DFT results

TiSi2-type RuAl2 ((001) in-plane biaxial strain of -2%) was studied in N12-SX, where its V/N equals 13.2 Å³/atom.
Within PET-OMAD-S (machine-learned potential), Ca2MgAsSb (Cmc21, no. 36) (pressurized to 4 GPa) is found to have a V/N of 24.8 Å³/atom.
Within r²SCAN, ordered Ba0.5Ca0.5InAlTe4 (P422, no. 89) ((001) in-plane biaxial strain of -3%) is found to have a V/N of 34.2 Å³/atom.
Within GAM, InAlB2P4 (Pm) is found to have a V/N of 17.0 Å³/atom.
HfSi3CGe3 (R3m, no. 160) was studied in GFN1-xTB (tight binding), where its V/N equals 21.0 Å³/atom.
Within r²SCAN, ordered Ge0.8Si0.2 (I4/mmm, no. 139) is found to have a V/N of 18.8 Å³/atom.
B1 cadmium sulfide ((001) in-plane biaxial strain of +2%) was studied in AM05, where its V/N equals 20.4 Å³/atom. When unstrained CdS (F-43m) is measured, the volume is 24.81 Å³/atom (diffraction).
Sc2TiN3 (P-3m1, no. 164) was studied in rMS-RPBEl, where its V/N equals 10.9 Å³/atom.
LaHfAs2 (R-3m, no. 166) was studied in rMS-RPBEl, where its V/N equals 23.8 Å³/atom.
ordered Ge0.4Sn0.6 (R3m, no. 160) ((0001) in-plane biaxial strain of +4.5%) was studied in DFT-LDA, where its V/N equals 30.4 Å³/atom.
Within MS1, AlB3P2Sb2 (Cmm2) (at 6 GPa) is found to have a V/N of 16.2 Å³/atom.
La2NiCuC (P4/mmm, no. 123) was studied in GGA-PBEsol, where its V/N equals 19.8 Å³/atom.
CaPtP (P-6m2) was studied in DFT-LDA, where its V/N equals 19.0 Å³/atom.
Within DFT-LDA, RuTe5 (Cmmm, no. 65) (pressurized to 1.5 GPa) is found to have a V/N of 27.0 Å³/atom.
Within HSE, AgInGeSe4 (I-4, no. 82) (uniaxial strain ∥ [001]: +0.5%) is found to have a V/N of 27.0 Å³/atom.
chalcopyrite copper gallium telluride was studied in r2SCAN+rVV10+SOC, where its V/N equals 26.9 Å³/atom.